First-principles data

- YSc3GaN5 (space group R3m): PET-OMat-S (machine-learned potential) (remark: without LO-TO splitting) top optical phonon 632 cm-1
- Ru3Al2Sn (space group P-3m1), cell parameters taken from Fe3Al2Sn: MACE-MPA-0 (machine-learned potential) (remark: without LO-TO splitting) top optical phonon 385 cm-1
- Zn2SiO4 (space group I-42d), at 3 GPa: r²SCAN (remark: without LO-TO splitting) top optical phonon 944 cm-1
- Na2TiTeO6 (space group R3): MACE-MPA-0 (machine-learned potential) (remark: without LO-TO splitting) top optical phonon 659 cm-1
- MoPt2Ni (space group P4/mmm): r²SCAN (remark: doubtful: differences from other cells or methods may come from unequal k-meshes, smearings or other settings; without LO-TO splitting) top optical phonon 245 cm-1
- TaCuGe (space group P63/mmc): r²SCAN (remark: without LO-TO splitting) top optical phonon 249 cm-1
- fluorite calcium difluoride, -2% axial strain in the [110] direction: PBEsol (remark: without LO-TO splitting) top optical phonon 327 cm-1; vs experimental value: unstrained CaF2 (fluorite, Fm-3m): highest zone-centre phonon = 323 cm⁻¹ (single crystal, 300 K, Raman spectroscopy)
- SrPt2Al9 (space group P6/mmm): PET-OMat-S (machine-learned potential) (remark: without LO-TO splitting) top optical phonon 489 cm-1
- ordered Cu2Si0.5Ge0.5S3 (space group Cm), cell parameters taken from Cu4SiGeSe6: PET-OMat-S (machine-learned potential) (remark: without LO-TO splitting) top optical phonon 466 cm-1
- TaS2H (space group R3m): optB88-vdW (remark: without LO-TO splitting) top optical phonon 1439 cm-1
- BaMg2Sb2 (space group Fddd): PBEsol (remark: without LO-TO splitting) top optical phonon 279 cm-1
- Co2Ni4AlGe5 (space group I4/mmm): PET-OMat-S (machine-learned potential) (remark: without LO-TO splitting) top optical phonon 287 cm-1
- CsRbCaI4 (space group I4mm): r²SCAN (remark: without LO-TO splitting) top optical phonon 190 cm-1
- cadmium selenogallate (space group P-42m), cell parameters taken from MgGa2Se4: HSE06 (remark: without LO-TO splitting) top optical phonon 275 cm-1; vs experimental value: unstrained CdGa2Se4 (I-4): highest zone-centre phonon = 257 cm⁻¹ (single crystal, room-temperature Raman)
- Nb3IrRu2 (space group P4/mmm): r²SCAN (remark: without LO-TO splitting) top optical phonon 233 cm-1
- paratellurite (tellurium(IV) oxide), (110) in-plane biaxial strain of -3%: r2SCAN+D3(BJ) (remark: without LO-TO splitting) top optical phonon 780 cm-1; vs experimental value: unstrained TeO2 (P43212): highest zone-centre phonon = 786 cm⁻¹ (single crystal, 85 K, Raman scattering)